With GGA-PBE, we obtain for KSbSe2 (P2/c) a volume per atom of 35 Å^3/atom. In the lab, KSbSe2 (P-1) shows a volume of 30.48 Å³/atom (diffraction). Calculations on In4Al2P3Sb2As (Cm) with vdW-DF-cx yield a volume per atom of 27 Å^3/atom. Calculations on monoclinic NiAl2Li3O6 (C2/m, #12) with GGA-PBEsol yield a volume per atom of 8 Å^3/atom. With revPBE, we obtain for a sheet of HfO2 a calculated band gap of 5.0 eV. With GGA-PBE, we obtain for orthorhombic silicon(IV) oxide (Pna2_1, #33) (shear strain of +1.5% between the [100] and [010] directions) (remark: doubtful) a hole effective mass (harmonic mean over directions) of 2.342 m_e. Calculations on tetragonal Ni3Pt3PdMn (P4mm, #99) with GGA-PBEsol yield an E_f of -0.1 eV/atom. With SevenNet-0+D3(BJ) (machine-learned potential), we obtain for cubic hafnium(IV) silicate (F-43m, #216) a volume per atom of 23 Å^3/atom. Experimentally, HfSiO4 (I41/amd) has a volume of 10.73 Å³/atom (diffraction). Calculations on trigonal AgKB2H8 (P3m1, #156) with GGA-PBEsol yield a volume per atom of 13 Å^3/atom. With SevenNet-l3i5 (machine-learned potential), we obtain for rock salt lead monoselenide a polycrystalline longitudinal sound velocity of 3.069 km/s, a shear sound speed (polycrystalline) of 1.647 km/s and a θD from the mean sound velocity of 176.0 K. When it is measured, the longitudinal speed of sound is 3220 m/s, or 3.22 km/s (NaCl type), the transverse speed of sound is 1750 m/s, or 1.75 km/s (300 K, ultrasonic pulse-echo) and the Debye temperature is 153 K (rock salt, ceramic, calorimetric, low-temperature heat capacity). With SevenNet-0 (machine-learned potential), we obtain for Pb2ZrTiO6 (P4/mmm) a lowest zone-center optical phonon frequency (negative if imaginary) of -223.8 cm^-1. Calculations on orthorhombic Ge2SSe (Amm2, #38) with LDA (remark: without LO-TO splitting) yield a top zone-centre optical mode of 279 cm^-1. Calculations on Cs2Ge2Br3I3 (Pmmm) with GGA-PBE yield an E_f of -1.1 eV/atom. With PBE+D3(BJ), we obtain for hexagonal HfWS4 (P-6m2, #187) a volume per atom of 19 Å^3/atom. With PET-MAD-S 1.6 (machine-learned potential), we obtain for an atomically thin sheet of tungsten(IV) sulfide an average in-plane Young's modulus of the sheet of 139.8 N/m. Calculations on rhombohedral GaInAsSb (R3m, #160) (uniaxial strain ∥ [11-20]: +0.75%) with LDA yield a strain energy per atom of 0.331 meV/atom and a uniaxial tensile stress (negative in compression) of 0.556 GPa. Calculations on NiZrF6 (Fm-3m) with PBE+U yield a calculated band gap of 5.4 eV. With WC, we obtain for monoclinic Ni4Fe3 (C2/m, #12) (ε_biax = -1% in the (100) plane) a near-Fermi-level density of states (DOS, window half-width ≈ 0.2 eV) of 0.957 states/eV per atom, an electron spin polarization in an energy window around EF of -66.27 % and a largest local magnetic moment (spin contribution) of 2.706 μB. With GGA-PBEsol, we obtain for hexagonal dimanganese phosphide (P-62m, #189) (ferromagnetic) a unit-cell edge length a of 6.000 Å, a lattice parameter c of 3.215 Å, a ρ_calc of 7.001 g/cm^3 and a mean nearest-neighbour (NN) spacing of 2.293 Å. In the lab, Mn2P (Fe2P type, P-62m) shows a = 6.059, c = 3.44 Å (P-rich limit). In the lab, Mn2P (P-62m) shows a density of 6.33 g/cm³. With GGA-PBE, we obtain for AuIn (P4/mmm) (+3% uniaxial strain along [001]) a volume per atom of 22 Å^3/atom. With GGA-PBEsol, we obtain for Cu2CoSiTe4 (I-42m) (remark: not the ground state) a net spin moment of 0.3 μB/atom. Calculations on K2BaMgP2O8 (P-3m1) (-1% biaxial strain in the (0001) plane) with PET-OMat-S+D3(BJ) (machine-learned potential) yield a strain energy per atom of 1.842 meV/atom and an average in-plane stress (tensile positive) of -2.270 GPa. With PBE+D3, we obtain for Cs2SnCdI6 (P4/m) a hole effective mass (harmonic mean over directions) of 0.318 m_e. With GGA-PBEsol, we obtain for wurtzite CdTe (P63mc) (+1% uniaxial strain along [1-100]) an avg. transverse strain εT of -0.339 %. With GGA-PBEsol, we obtain for rhombohedral AlGaInScO6 (R3, #146) (ε_biax = -3% in the (0001) plane) a volume per atom of 10 Å^3/atom.